DFT results

1. Sc2 Te3 [R$\bar{3}$m, No. 166]: PBE+D3(BJ) ρ$_{calc}$ 5.525 g/cm^3, average distance from each atom to its closest neighbor 2.859 Å, lattice constant a 4.060 Å, c lattice constant 29.85 Å, average of the 6 shortest interatomic distances from the Sc site 2.914 Å [lab value: Sc2 Te3 (phase not stated): density 5.29 g/cm³]
2. zinc-blende BP [F-43m], -1.2% biaxial strain in the (110) plane: DFT-LDA V/N 11 Å3/atom [lab value: unstrained BP (F-43m): volume 11.77 Å³/atom (diffraction)]
3. Gd1 O6 Sb1 Sr2 [Fm$\bar{3}$m, No. 225]: PBE+U calculated gap between occupied and unoccupied bands at the sampled k-points (may overestimate the band gap, reported as 0 below 0.1 eV) 3.35 eV
4. RuCoAl2 [I4/mmm], +1% uniaxial strain along [100]: GGA-PBEsol calculated bandgap 0.0 eV
5. Al1 Ni1 [P2$_1$3, No. 198], same cell size and shape as PtAl: r²SCAN density of states within about 0.2 eV of the Fermi energy 0.358 states/eV per atom
6. Ge4 S1 Se2 Te1 [Pm, No. 6], under biaxial strain of -1.5% in the (001) plane, other dimensions fixed: GGA-PBEsol reciprocal of the direction-averaged inverse hole effective mass 0.875 mₑ
7. Ta3CN2 [Amm2]: GGA-PBEsol V/N 11 Å3/atom
8. As1 Ga3 N1 P1 [P3m1, No. 156]: PET-OMAD-S (machine-learned potential) (remark: without LO-TO splitting) highest optical phonon frequency at Γ 551 1/cm